DFT results

## MoMn2P12 (space group #15)
r2SCAN meta-GGA results
ε∞ (r2SCAN): 19.57

## TiSn2O6 (space group #136)
HSE06 hybrid DFT results
calculated Eg (direct): 3.58 eV
density: 6.15 g cm⁻³
decomposition energy ΔEd (compound minus competing phases): 39 meV per atom

## Tl2InGaTe4 (space group #121)
r²SCAN+rVV10 results
formation energy: -0.46 eV atom⁻¹

## BaLaCuTe3 (space group #62), spin-unpolarized
r2SCAN meta-GGA results
cell volume per atom: 32.3 Å³/atom
experimental value: BaLaCuTe3 (Pnma): volume = 32.60 Å³/atom (diffraction)